Calculated properties

PBEsol gives ZrHfCaSrO₆ [No. 216] (external pressure of 6 GPa) (remark: doubtful) a directionally averaged hole effective mass (harmonic mean) of 1.206 m_e.
PBE+D3(BJ) predicts that Mo₄S₂Se₃Te₃ [No. 6] (+1.5% strain applied along the [100] axis) has a V/N of 21 Å3/atom.
PBEsol gives MoTiN₂ [No. 187] ((0001) in-plane biaxial strain of -1.5%) a density of electronic states g(E) within roughly 0.2 eV on either side of the Fermi level of 0.541 states/eV per atom, a strain energy per atom of 5.956 meV atom⁻¹ and a half-trace of the in-plane stress tensor (compression negative) of -6.275 GPa.
PBE predicts that InScYN₃ [No. 65] has a total-energy difference E − E(ordered I4mm) of 9.717 meV atom⁻¹.
PBEsol gives kalsilite (AlKSiO₄) [No. 173] (-3% equibiaxial strain in (112̄0), other strain components zero) a strain energy per atom of 15.85 meV atom⁻¹ and a half-trace of the in-plane stress tensor (compression negative) of -5.824 GPa.
PBE gives face-centered cubic Rh a V/N of 14 Å3/atom. When it is measured, the volume is 13.75 Å³/atom (diffraction).
PBEsol+SOC gives SnSi₃ [No. 166] (in the unit cell of GeSi₃) a density of electronic states g(E) within roughly 0.2 eV on either side of the Fermi level of 0.424 states/eV per atom and an average Fermi velocity of 9.279 10⁵ m/s.
PBEsol predicts that TiZrPb₂O₆ [No. 25] (initial symmetry Pmm2) has a length of lattice vector a of 4.012 Å, a lattice parameter b of 7.940 Å, a unit-cell parameter c of 4.264 Å, a volumetric mass density of 7.939 g/cm³, a mean nearest-neighbour (NN) spacing of 2.036 Å and a minimum nearest-neighbour distance for Pb of 2.475 Å.